Calculated properties

Task: estimate the PET-OMAD-S+D3(BJ) (machine-learned potential) result for C₄H₈N₁₀O₈ (P1̄, no. 2) ((001)-plane biaxial strain: -3%).
Answer: average volume per atom 9.7 Å3/atom
Experiment gives unstrained C4H8N10O8 (P-1) a volume of 9.79 Å³/atom (296 K, diffraction).

Q: What does HSE06+D3(BJ) give for SnSe2 (P63/mmc)?
A: The calculated E_gap is 0.00 eV.
In experiments on SnSe2 (P-3m1), the band gap is 1.03 eV (n-type).

Q: What does HSE06 give for TaYN₂O (P4mm, no. 99) (external pressure of 10 GPa)?
A: The cell parameter a is 3.926 Å, the c is 4.083 Å, the ρ is 8.281 g/cm3 and the mean nearest-neighbour (NN) spacing is 2.007 Å.

Task: estimate the MACE-MPA-0+D3(BJ) (machine-learned potential) result for Sc₂ZnGeN₄ (I4̄2m, no. 121).
Answer: enthalpy of formation -0.97 eV/atom

Task: estimate the PBEsol result for AuRbF₆ (R3̄, no. 148) ((0001)-plane biaxial strain: +1%).
Answer: average volume per atom 16.4 Å3/atom

Q: What does GFN1-xTB (tight binding) give for ordered Hf₀.₁₂₅Ti₀.₈₇₅S (P6̄m2, no. 187)?
A: The average volume per atom is 16.4 Å3/atom.

Q: What does BEEF-vdW give for BeMnSe₂ (I4̄2d, no. 122) (remark: not the ground state)?
A: The conduction-band effective mass is 3.17 m0.

Q: What does r2SCAN give for PbPo (F-43m)?
A: The average volume per atom is 51.1 Å3/atom.
Measurements on PbPo (Fm-3m) find a volume of 35.77 Å³/atom (diffraction).

Task: estimate the SG4 result for HfV2Ta6C6 (Immm) (-3.6% biaxial strain in the (010) plane) (remark: doubtful: the average over energy may be far from the value at the Fermi level itself, and can even change the other way).
Answer: density of states within about 0.4 eV of the Fermi energy 0.440 states/eV per atom

Task: estimate the MACE-MPA-0 (machine-learned potential) result for CuCoIrTa (F4̄3m, no. 216).
Answer: enthalpy of formation -0.23 eV/atom

Task: estimate the r2SCAN+SOC result for B₂AsBi (R3m, no. 160) (uniaxial [112̄0] strain of +2%).
Answer: calculated E_gap 0.00 eV

Task: estimate the SevenNet-l3i5 (machine-learned potential) result for SnAg₄Sb (P4mm, no. 99).
Answer: lowest ω_opt(Γ) (< 0 if imaginary) 35.03 cm^-1

Task: estimate the SCAN+rVV10 result for In₄Fe₃ (C2/m, no. 12).
Answer: calculated E_gap 0.00 eV

Q: What does MS2 give for ordered Mo₀.₇₅W₀.₂₅Te₂ (Imm2, no. 44) (remark: doubtful)?
A: The hole effective mass (harmonic mean over directions) is 1.474 m0.

Q: What does BEEF-vdW give for HfMoS2Te2 (P-6m2)?
A: The average volume per atom is 25.4 Å3/atom.

Q: What does PBEsol give for Ni₅Fe₂Cr (I4/mmm, no. 139) ((001)-plane biaxial strain: -3%) (remark: doubtful)?
A: The out-of-plane strain ε⊥ for the (001) orientation is 2.970 %.